Calculated properties

When S incorporated on the O sublattice (S_O) (site 1 of 4) in Zn2SiO4-V (1 in 16) is calculated with GGA-PBEsol, the computed largest energy gap near the Fermi level is 1.875 eV and the computed occupied-unoccupied gap is 1.875 eV. As measured, undoped Zn2SiO4 (willemite, R-3) has a band gap of 5.4 eV.
When Se incorporated on the Br sublattice (Se_Br) in Zn2RbBO3Br2 (No. 155) (1 in 8) is calculated with GGA-PBEsol (remark: doubtful: the run may have ended in a false, metastable or unconverged electronic or spin state), the computed largest energy gap near the Fermi level is 2.884 eV and the computed occupied-unoccupied gap is 0.000 eV. Measurements on undoped Zn2RbBO3Br2 (R32) find an optical gap of 5.79 eV (UV absorption edge).
We ran GGA-PBEsol on Sn incorporated on the Al sublattice (Sn_Al) (site 4 of 4) in Al4Ga4AsSb7 (No. 8) (1 in 12) and found that its computed largest energy gap near the Fermi level is 0.246 eV and its computed occupied-unoccupied gap is 0.000 eV.
We ran GW (G0W0@r2SCAN) on Sb substituting for As in Ga2AlPAs2 (Cm) (1 in 10) and found that its computed largest energy gap near the Fermi level is 1.802 eV and its computed occupied-unoccupied gap is 1.802 eV.
When Si incorporated on the P sublattice (Si_P) in KPO2H2 (No. 15) (1 in 4) is calculated with HISS, the computed largest energy gap near the Fermi level is 5.481 eV, the computed occupied-unoccupied gap is 1.873 eV, the total spin moment per cell is 1 μB and the maximum site-projected spin moment is 0.207 μB.
When S incorporated on the O sublattice (S_O) (next to 1 Ge, 1 Hf and 1 Sn) in SnHfGe2O8 (No. 12) (1 in 24) is calculated with HSE12s, the computed largest energy gap near the Fermi level is 3.218 eV and the computed occupied-unoccupied gap is 3.218 eV.
When Si incorporated on the Ga sublattice (Si_Ga) in Al2GaBAs4 (No. 160) (1 in 4) is calculated with optB88-vdW, the computed largest energy gap near the Fermi level is 0.599 eV and the computed occupied-unoccupied gap is 0.000 eV.
We ran GW (G0W0@HSE06) on Ti substituting for La in LiLa2FeO6 (R-3) (1 in 8) (remark: not the ground state; doubtful) and found that its computed largest energy gap near the Fermi level is 2.253 eV and its computed occupied-unoccupied gap is 2.253 eV.
We ran HSE on Ir incorporated on the Sn sublattice (Ir_Sn) in kesterite-type SnZnCu2Se4 (1 in 4) and found that its computed largest energy gap near the Fermi level is 0.568 eV and its computed occupied-unoccupied gap is 0.000 eV. In experiments on undoped SnZnCu2Se4 (I-4), the band gap is 1.0 eV (direct).
We ran HSE on Sr substituting for Hf in 1T-HfS2 (P-3m1) (1 in 9) and found that its computed largest energy gap near the Fermi level is 1.844 eV and its computed occupied-unoccupied gap is 0.000 eV. When undoped HfS2 (1T layered, P-3m1) is measured, the band gap is 2.0 eV.
When B incorporated on the Ga sublattice (B_Ga) (site 5 of 5) in AlGa7P6As2 (No. 35) (14.3% B) is calculated with GW (G0W0@HSE06), the computed largest energy gap near the Fermi level is 1.736 eV and the computed occupied-unoccupied gap is 1.736 eV.
We ran HSE on Se incorporated on the O sublattice (Se_O) in 2H delafossite AlAgO2 (1 in 16) and found that its computed largest energy gap near the Fermi level is 2.346 eV and its computed occupied-unoccupied gap is 2.346 eV. In the lab, undoped AlAgO2 (Pna21) shows a band gap of 2.8 eV (powder).